Ta3CrO8 in Immm / DFT-LDA / calculated band gap: 0.00 eV
Cu6GaSi in Pmm2 / GGA-PBEsol / calculated band gap: 0.00 eV
KBe2BO3F2 in R-3c / HSE / calculated band gap: 8.06 eV; vs measured: KBe2BO3F2 (R32): optical gap = 8.45 eV (UV absorption edge)
As4Se4BrClI2, 2D sheet / HSEsol (remark: doubtful: the k-points may have missed a band edge, or a crossing of bands) / calculated band gap: 1.88 eV
Bi8Se3S in P3m1, uniaxial strain ε = +1.6% along [0001] / PW91 / calculated band gap: 0.00 eV
HfNb3N4 in Imm2, ε_biax = +1% in the (100) plane / GGA-PBEsol / calculated band gap: 0.00 eV
Al4N3P in Pm, ε_biax = +1% in the (001) plane / HSE06@PBE / calculated band gap: 1.41 eV
PbSnSTe in R3m, -1.5% biaxial strain in the (0001) plane, other dimensions held / DFT-LDA / calculated band gap: 0.00 eV
tetragonal perovskite PbTiO3, ε_biax = -3% in the (001) plane / GW (G0W0@PBE) / calculated band gap: 3.40 eV
O3-NaScO2, ε_biax = +4.5% in the (0001) plane / GGA-PBE / calculated band gap: 3.94 eV
Au3Cu3Sb2 in Pmm2 / GGA-PBE / calculated band gap: 0.00 eV
Cd4SSeTe2 in Pm / rSCAN / calculated band gap: 0.00 eV
IrCu2Al in R3m, at 7.5 gigapascals / GGA-PBEsol / calculated band gap: 0.00 eV
GaTe, 2D sheet, strained -2.4% along both in-plane axes / HSE06@PBE / calculated band gap: 2.10 eV
Y2TaNbO8 in C2, ε = +3% along [010], all other strain components zero / mBJ / calculated band gap: 4.44 eV
Na4Pd3AuPb4 in C222 / GGA-PBEsol / calculated band gap: 0.00 eV